Simulation summary

GGA-PBE run on TaMoIrAg in Pmm2 (remark: without LO-TO splitting) finished: ω_max(Γ) = 225 cm-1
GGA-PBE run on zinc-blende SiGe (remark: without LO-TO splitting) finished: ω_max(Γ) = 395 cm-1; vs expt.: Si0.5Ge0.5 (diamond-type random alloy, Fd-3m): highest zone-centre phonon = 490 cm⁻¹ (film, 300 K, Raman scattering)
EAM (force field) run on CoAl5 in R-3c (remark: without LO-TO splitting) finished: ω_max(Γ) = 388 cm-1
MACE-MPA-0 (machine-learned potential) run on GaAl2Sb2As in Imm2 (remark: without LO-TO splitting) finished: ω_max(Γ) = 316 cm-1